Computed values

With hybrid DFT (HSE06), we obtain for Mo2Hf2C3N in Pmmm, #47 a calculated band gap of 0.00 eV.

Calculations on Hg4Mg2SeS5 in Cm, #8 with DFT (r2SCAN) yield a mean electron mass of 0.14 m_e.

With DFT (r2SCAN), we obtain for Al2GaScN4 in Cmmm, #65 (+1% equibiaxial strain in (100)) a mean lattice thermal conductivity at 300 K of 11.06 W/(m K) and a mean lattice thermal conductivity at 300 K with a single isotope of each element of 11.10 W/(m K).

Experimentally, VC (Fm-3m) has a volume of 9.14 Å³/atom (diffraction). With DFT (r2SCAN), we obtain for rock-salt vanadium carbide a volume of 8.9 Å³/atom.

With DFT (r2SCAN), we obtain for HfBi2CdO6 in R3, #146 (remark: doubtful) a hole mass (harmonic mean over directions) of 1.898 m_e.

Calculations on hafnium digermanide (HfGe2) in P6222, #180 (keeping the TaGe2 lattice) with DFT (r2SCAN) yield a mean distance to the nearest neighbour of 2.658 Å and a mean distance from the Hf site to its 10 nearest neighbours of 2.792 Å.

Calculations on SrBa in P-6m2, #187 with DFT (r2SCAN) yield a density of states within about 0.2 eV of the Fermi level of 1.422 states/eV per atom, a mean Fermi velocity of 2.487 10⁵ m/s, a Drude plasma energy (mean over directions) of 1.906 eV, a Drude plasma energy (in the basal plane) of 1.792 eV, a Drude plasma energy (along c) of 2.116 eV and a resistivity times mean free path, ρλ (mean over directions) of 37.35 10⁻¹⁶ Ω m².

With DFT (r2SCAN), we obtain for rhombohedral perovskite potassium niobate (+1% uniaxial deformation along [1-100]) (remark: doubtful: the cells may differ in a second way, such as a distortion that only some of them made, so their differences needn't come from the stated change) a lattice constant c of 6.956 Å, a shortest distance from Nb to its first shell of neighbours of 1.868 Å, a longest distance from Nb to its first shell of neighbours of 2.201 Å and a mean transverse strain of -0.403 %.